First-principles data

According to r²SCAN, orthorhombic nickel palladium platinum silicide Ni₃PdPt₂Si₃ (Amm2, No. 38) has an electronic density of states near the Fermi level (within about 0.4 eV) of 0.235 states/eV per atom and a mixing enthalpy with respect to Amm2 Pd₄Pt₂Si₃ and Amm2 Ni₄Pt₂Si₃ of 61.14 meV per atom.
According to r²SCAN, the rhombohedral intermetallic IrCu(11-20) surface (R-3m, No. 166) (5.3 Å thick) has a surface energy σ of 2.49 J m-2.
Measurements on undoped PbSe (Fm-3m) find a band gap of 0.26 eV (295 K, optical absorption edge). At the LAK level, Bi substituting for Pb in rock-salt PbSe (Fm-3m) (12.5% Bi) shows a calculated largest Eg near the Fermi energy of 0.785 eV and a calculated occupied-unoccupied gap of 0.000 eV.
At the GGA-PBE level, triclinic mercury zinc gallium sulfide HgZnGa₄S₈ (P1, No. 1) shows a unit-cell parameter a of 5.264 Å, a b-axis lattice constant of 6.751 Å and a lattice parameter c of 10.06 Å.
According to DFT-LDA, a neutral O vacancy (site 2 of 3) in tetragonal potassium lanthanum titanium oxide KLaTi₂O₆ (P4/mmm, No. 123) (40 atoms per supercell) has an average nearest-neighbor outward relaxation at the defect site of 0.232 Å and a largest displacement magnitude among host-lattice atoms of 0.232 Å.
At the GGA-PBEsol level, the (010) surface of MgZn3O4 (Cm) (8.1 Å film) shows an electron affinity of 4.17 eV.
According to GGA-PBEsol, the (11-20) surface of Cd5S3Se2 (R3m) (6.3 Å film) has an average nearest-neighbour interatomic distance of 2.500 Å, a height difference between the highest and lowest nuclei in the film of 4.697 Å and a shortest nearest-neighbor distance of 2.453 Å.
According to DFT-LDA, an isolated sheet of 2H-tungsten ditelluride (P6₃/mmc, No. 194) (layer number N = 1) has an IP of 5.00 eV.
At the DFT-LDA level, neutral Li in an interstitial position in rhombohedral copper aluminum ditelluride (R3m, No. 160) (28-atom supercell, referenced to the pure elements) (remark: doubtful: it includes the strain energy of another functional's geometry) shows a defect formation energy of -0.78 eV.
As measured, CuO (tenorite, C2/c) has a work function of 5.3 eV. At the GGA-PBEsol level, the tetragonal cupric oxide(101) surface (P4₂/mmc, No. 131) (7.6 Å thick) shows an electron work function of 5.44 eV.
According to GGA-PBEsol, the tetragonal yttrium bismuth oxide Y₂BiO₂(101) surface (I4/mmm, No. 139) (11.1 Å thick) has a surface energy σ of 0.98 J m-2.
According to GGA-PBEsol, Zn substituting for In in InGaPAs (P3m1) (1 in 9) has a unit-cell parameter a of 4.046 Å, a lattice parameter c of 6.669 Å, an average of the 4 shortest interatomic distances from the doping site of 2.381 Å and an atomic volume change ΔΩ/Ω0 of -1.557 %.
According to AM05, the monoclinic iron titanium sulfide FeTi₂S₄(001) surface (C2/m, No. 12) (10.1 Å thick) (remark: doubtful) has an electron work function of 4.86 eV.
Experimentally, undoped HfSiO4 (amorphous) has a band gap of 6.0 eV. According to GGA-PBEsol, Sc incorporated on the Hf sublattice in zircon-type hafnium silicate (1/6 substitution) has a calculated largest Eg near the Fermi energy of 5.256 eV and a calculated occupied-unoccupied gap of 0.000 eV.
At the PBE+D3(BJ) level, a sheet of ZnGa2S4 (R-3m) (1 layer) shows an electron affinity of 4.03 eV.
According to rev-vdW-DF2, neutral antisite W on the Se sublattice (site 3 of 3) in trigonal W₂SSe₃ (P3m1, No. 156) (24 atoms per supercell) (remark: doubtful: the moment doesn't fit the electron count, so bands are partly filled on this k-mesh) has a net magnetic moment of the simulation cell (spin only) of 1.664 μB and a maximum local spin moment of 0.931 μB.